Q: What does HSE06 give for a V(Hg) (q = 0) center in NaBaHgBi (space group #216) (32-atom simulation cell)?
A: The theoretical largest energy gap near the Fermi level is 1.113 eV and the theoretical occupied-unoccupied gap is 1.113 eV.

Q: What does HSE06 give for a neutral O vacancy in SrSc2O4 (space group Fd-3m) (56-atom cell)?
A: The theoretical largest energy gap near the Fermi level is 3.627 eV and the theoretical occupied-unoccupied gap is 1.563 eV.

When undoped BaTiO3 (perovskite) is measured, the band gap is 3.4 eV (thermal gap (electron-hole ionisation enthalpy), extrapolated to 0 K).
Q: What does DD-PBE0 give for a Zr(Ti) center (site 1 of 2) in h-BaTiO3 (1-in-6 replacement)?
A: The theoretical largest energy gap near the Fermi level is 3.554 eV and the theoretical occupied-unoccupied gap is 3.554 eV.

In the lab, undoped Hf2SSe3 (alloy, P-3m1) shows a band gap of 1.35 eV (300 K, optical absorption edge).
Task: estimate the r2SCAN+D3(BJ) result for a Bi(Hf) center (next to 6 Se) in Hf2SSe3 (space group #156) (1-in-8 replacement) (remark: doubtful).
Answer: theoretical largest energy gap near the Fermi level 0.912 eV

Q: What does optB86b-vdW give for Mg3CdZn4S8 (space group #156)?
A: The theoretical largest energy gap near the Fermi level is 1.723 eV and the theoretical occupied-unoccupied gap is 1.723 eV.

Q: What does HSE06 give for a La(Nd) center in NdB3O6 (space group #15) (1-in-4 replacement)?
A: The theoretical largest energy gap near the Fermi level is 5.586 eV, the theoretical occupied-unoccupied gap is 5.586 eV, the total magnetization of the cell is 9 Bohr magnetons and the maximum local spin moment is 2.822 Bohr magnetons.

Task: estimate the HSE06 result for a S(Te) center (site 2 of 5) in In7Te10 (space group #155) (1-in-20 replacement).
Answer: theoretical largest energy gap near the Fermi level 1.679 eV and theoretical occupied-unoccupied gap 1.679 eV

Experimentally, CdTe (P63mc) has a band gap of 1.47 eV (film, UV-Vis absorption).
Q: What does PBEsol give for a Sn(Cd) center in wurtzite CdTe (1-in-18 replacement)?
A: The theoretical largest energy gap near the Fermi level is 0.359 eV and the theoretical occupied-unoccupied gap is 0.359 eV.

Task: estimate the M05-2X result for a Fe(Co) center in HCoOCl (space group #186) (25% Fe doping) (remark: doubtful: the cells may be in different spin or electronic states, so their differences needn't come from the stated change).
Answer: theoretical largest energy gap near the Fermi level 3.273 eV and theoretical occupied-unoccupied gap 0.000 eV

Q: What does HSE06 give for Pb substituting for In (site 3 of 4) in In3N2P (space group R3) (1 in 12) (remark: doubtful: the moment doesn't fit the electron count, so bands are partly filled on this k-mesh)?
A: The theoretical largest energy gap near the Fermi level is 0.341 eV, the theoretical occupied-unoccupied gap is 0.000 eV, the total magnetization of the cell is 0.750 Bohr magnetons and the maximum local spin moment is 0.121 Bohr magnetons.

In the lab, Zn3WN4 (Pmn21) shows a band gap of 4.0 eV (powder, diffuse reflectance).
Q: What does HSE06 give for Zn3WN4 (space group Pmn21)?
A: The theoretical largest energy gap near the Fermi level is 3.830 eV and the theoretical occupied-unoccupied gap is 3.830 eV.

Q: What does DD-r2SCANH give for a neutral V-on-Co antisite in VCoGe (space group F-43m) (24-atom cell)?
A: The theoretical largest energy gap near the Fermi level is 0.456 eV and the theoretical occupied-unoccupied gap is 0.456 eV.

Task: estimate the PBEsol result for Cu substituting for Ca in Ca3PBr3 (space group Pm-3m) (8.33% Cu) (remark: doubtful: the moment doesn't fit the electron count, so bands are partly filled on this k-mesh).
Answer: theoretical largest energy gap near the Fermi level 1.594 eV and theoretical occupied-unoccupied gap 0.000 eV

Measurements on undoped Cu2CdSiS4 (Pmn21) find an optical gap of 2.52 eV (at an unstated temperature, by diffuse reflectance spectroscopy).
Q: What does HSE06 give for an O(S) center (site 1 of 3) in Cu2CdSiS4 (space group #31) (1-in-16 replacement)?
A: The theoretical largest energy gap near the Fermi level is 2.300 eV and the theoretical occupied-unoccupied gap is 2.300 eV.

In the lab, undoped BN (3-layer polytype, R3m) shows an optical gap of 5.95 eV (8 K, micro-photoluminescence).
Q: What does DD-r2SCANH give for a B(N) (q = 0) center in rhombohedral BN (64-atom simulation cell) (remark: doubtful)?
A: The theoretical largest energy gap near the Fermi level is 3.565 eV.

When undoped Sc2S3 (Fddd) is measured, the band gap is 2.8 eV.
Q: What does AM05 give for a Se(S) center (site 2 of 2) in Sc2S3 (space group #70) (1-in-24 replacement)?
A: The theoretical largest energy gap near the Fermi level is 0.923 eV and the theoretical occupied-unoccupied gap is 0.923 eV.

Measurements on SnO2 (P42/mnm) find a band gap of 3.6 eV (n-type).
Q: What does HSE06 give for an As(O) center in rutile SnO2 (space group #136) (1-in-16 replacement)?
A: The theoretical largest energy gap near the Fermi level is 0.986 eV, the theoretical occupied-unoccupied gap is 0.986 eV, the total magnetization of the cell is 1 Bohr magnetons and the maximum local spin moment is 0.459 Bohr magnetons.

Task: estimate the HSE06 result for BaSrCdAs2 (space group Cmc21).
Answer: theoretical largest energy gap near the Fermi level 1.270 eV and theoretical occupied-unoccupied gap 1.270 eV

Q: What does DSH give for an Al(P) (q = 0) center in GaAlPAs (space group #156) (36-atom simulation cell) (remark: doubtful)?
A: The theoretical largest energy gap near the Fermi level is 0.719 eV and the total magnetization of the cell is 2 Bohr magnetons.

Task: estimate the HSE06 result for Sr2NbN3 (space group C2/c).
Answer: theoretical largest energy gap near the Fermi level 3.420 eV and theoretical occupied-unoccupied gap 3.420 eV

Task: estimate the r2SCAN result for a V(Te) (q = 0) center in SrTeO4 (space group #88) (24-atom simulation cell).
Answer: theoretical largest energy gap near the Fermi level 1.802 eV and theoretical occupied-unoccupied gap 1.802 eV

When undoped K3WO3F3 (phase not stated) is measured, the band gap is 4.3 eV (single crystal, inter-band transition energy).
Task: estimate the RS-DDH result for a Cl(O) center in K3WO3F3 (space group #146) (1-in-9 replacement) (remark: doubtful).
Answer: theoretical largest energy gap near the Fermi level 4.989 eV

As measured, undoped Si3N4 (P31c) has an optical gap of 5.6 eV (powder, diffuse reflectance edge).
Q: What does HSE06 give for a Pd(Si) center (site 1 of 2) in α-Si3N4 (1-in-12 replacement)?
A: The theoretical largest energy gap near the Fermi level is 2.366 eV and the theoretical occupied-unoccupied gap is 1.365 eV.

Task: estimate the HSE06 result for MgHgZn4Te6 (space group P3m1).
Answer: theoretical largest energy gap near the Fermi level 1.417 eV and theoretical occupied-unoccupied gap 1.417 eV